Calculated properties

At the PBE level, Bi2FeAlO6 (space group R3) (remark: not the ground state) shows an electron band mass of 3.76 m_e. According to GFN1-xTB (tight binding), an ultrathin sheet of MoSe2 (-2% in-plane biaxial strain) (remark: without LO-TO splitting) has an ω_max(Γ) of 309 cm⁻¹. According to vdW-DF, ZnSiSb2 (space group P4/mmm, no. 123) has an electronic DOS in a window of about ±0.2 eV centered on the Fermi energy of 0.525 states/eV per atom. According to MACE-MPA-0 (machine-learned potential), BaCaCd2O4 (space group P4/mmm, no. 123) has a cell volume per atom of 16.5 A^3/atom. At the PBE level, Ge4Si (space group Imma, no. 74) ((010) biaxial strain, ε = -1.5%) shows a computed lowest direct band-gap energy E_dir of 0.177 eV. Experimentally, Si0.2Ge0.8 (hexagonal (lonsdaleite, 2H) random alloy, P63/mmc) has a band gap of 0.57 eV (nanostructure, 4 K, photoluminescence). At the SCAN level, B2NP (space group P3m1) shows a computed lowest direct band-gap energy E_dir of 1.126 eV. According to r2SCAN, Hf3TiO8 (space group I-42m, no. 121) (under uniaxial strain of +2.4% in the [110] direction) has an orientationally averaged effective hole mass (harmonic average) of 1.715 m_e, an E_strained − E_unstrained of -0.427 meV atom⁻¹ and a longitudinal stress in uniaxial tension (+) or compression (−) of 0.394 GPa. According to PBE, orthorhombic TaNi3 (under uniaxial strain of -2.4% in the [001] direction) has an electronic DOS in a window of about ±0.2 eV centered on the Fermi energy of 0.616 states/eV per atom. At the vdW-DF2 level, SrNiSnH (space group P4/nmm) shows an electronic DOS in a window of about ±0.2 eV centered on the Fermi energy of 0.343 states/eV per atom. At the GFN1-xTB (tight binding) level, Ga2AlPAs2 (space group I-4m2, no. 119) ((100) biaxial strain, ε = -2.4%) shows a cell volume per atom of 22.0 A^3/atom. At the HSE06@PBE level, HgZnSeTe (space group P2, no. 3) shows a computed lowest direct band-gap energy E_dir of 0.756 eV. According to SevenNet-l3i5 (machine-learned potential), Ag2HOI (space group Pnma, no. 62) has a formation enthalpy of -0.41 eV atom⁻¹. At the PBE level, CoAuC2 (space group Amm2) shows a mean Fermi speed of 3.683 10⁵ m/s, a DOS spin polarization near E_F of -52.33 % and a maximum site-projected spin moment of 1.576 μ_B. According to MACE-MPA-0 (machine-learned potential), InGaSeTe (space group Ima2, no. 46) ((001) biaxial strain, ε = +1%) has a cell volume per atom of 29.9 A^3/atom. At the SevenNet-0+D3(BJ) (machine-learned potential) level, In2Ga3AlSb6 (space group P3m1, no. 156) shows a stiffness matrix element C44 of 13.28 GPa, a Poisson's ratio (Hill) of 0.359, a Vickers hardness (empirical model) of 2.109 GPa, a longitudinal sound velocity v_l (polycrystalline) of 3.445 km/s, a polycrystalline transverse sound velocity of 1.613 km/s and a Debye temperature derived from elastic moduli of 172.4 K. According to MACE-MPA-0 (machine-learned potential), MnFe2 (space group C2/m) has an arithmetic mean of the Voigt and Reuss shear moduli of 89.74 GPa, an E_Hill of 218.2 GPa, a Poisson's ratio (Hill) of 0.216, a longitudinal sound velocity v_l (polycrystalline) of 5.349 km/s, a polycrystalline transverse sound velocity of 3.221 km/s and a Debye temperature derived from elastic moduli of 481.8 K. At the WC level, GaAlSbBi (space group P3m1, no. 156) ((0001) biaxial strain, ε = -1.5%) shows an E_strained − E_unstrained of 4.963 meV atom⁻¹ and a half-trace of the in-plane stress tensor (compression negative) of -1.715 GPa. At the PBE level, Ta (space group Im-3m) shows an electronic DOS in a window of about ±0.2 eV centered on the Fermi energy of 1.357 states/eV per atom and a mean Fermi speed of 5.847 10⁵ m/s. According to SCAN, Ga4PSb3 (space group Pmm2, no. 25) (at the lattice parameters of In4PSb3) has an electronic DOS in a window of about ±0.2 eV centered on the Fermi energy of 0.037 states/eV per atom. According to PBEsol, Na6AsPSe8 (space group P-4, no. 81) ((001) biaxial strain, ε = -1.5%) has a unit-cell edge length a of 7.146 angstrom, a unit-cell parameter c of 7.389 angstrom, a calculated density of 3.854 g/cm³, a mean NN distance of 2.535 angstrom, a shortest center-to-vertex distance in the P coordination polyhedron of 2.230 angstrom and a first-shell P bond distance (max.) of 2.230 angstrom. According to PBE, Pb2HfZrO6 (space group R3m, no. 160) (remark: doubtful) has an orientationally averaged effective hole mass (harmonic average) of 0.933 m_e. At the GFN1-xTB (tight binding) level, Sn3Ge2 (space group P4/mbm, no. 127) (uniaxially strained by +1% along [110], zero transverse strain) shows an E_strained − E_unstrained of 0.935 meV atom⁻¹ and a longitudinal stress in uniaxial tension (+) or compression (−) of 1.817 GPa. According to HSE06@PBE, a sheet of TlI (+1% biaxial strain in its plane) has a computed electronic band gap of 3.38 eV. According to MACE-MPA-0 (machine-learned potential), GeSiO4 (space group Pmn21) (+0.8% biaxial strain in the (001) plane) has a cell volume per atom of 9.0 A^3/atom. At the PBE level, Y2GeHfO7 (space group Cm, no. 8) shows a cell volume per atom of 15.5 A^3/atom. At the non-SCC DFTB (tight binding) level, alpha-quartz SiO2 (space group P3_221, no. 154) (uniaxially strained by +2% along [0001], zero transverse strain) shows an E_strained − E_unstrained of 1.064 meV atom⁻¹ and a longitudinal stress in uniaxial tension (+) or compression (−) of 1.373 GPa. According to PBEsol, CoGe (space group Pm-3m) has a calculated density of 9.080 g/cm³, a mean NN distance of 2.500 angstrom, a unit-cell edge length a of 2.887 angstrom and a shortest interatomic distance involving Co of 2.500 angstrom. As measured, CoGe (Ni3Sn4 type, C2/m) has a density of 8.24 g/cm³ (pycnometric). At the PET-OMat-S+D3(BJ) (machine-learned potential) level, Hf3Si3N8 (space group R-3m, no. 166) shows an arithmetic mean of the Voigt and Reuss shear moduli of 78.83 GPa, an E_Hill of 212.4 GPa, a stiffness matrix element C11 of 342.2 GPa, a stiffness matrix element C12 of 175.7 GPa, a stiffness matrix element C13 of 151.2 GPa and a stiffness matrix element C33 of 457.5 GPa. According to LDA, rock salt ZnTe (space group Fm-3m, no. 225) (remark: without LO-TO splitting) has an ω_max(Γ) of 85 cm⁻¹. As measured, ZnTe (zinc blende, F-43m) has a highest zone-centre phonon of 177 cm⁻¹ (single crystal, 300 K, off-resonance Raman). At the r2SCAN level, InAlBi2 (space group P3m1) shows a formation enthalpy of 0.00 eV atom⁻¹. At the SCAN level, PbSi3CGe3 (space group Pmm2, no. 25) shows a computed electronic band gap of 0.00 eV. At the optB88-vdW level, InGaSe2 (space group P-3m1, no. 164) shows a cell volume per atom of 28.4 A^3/atom.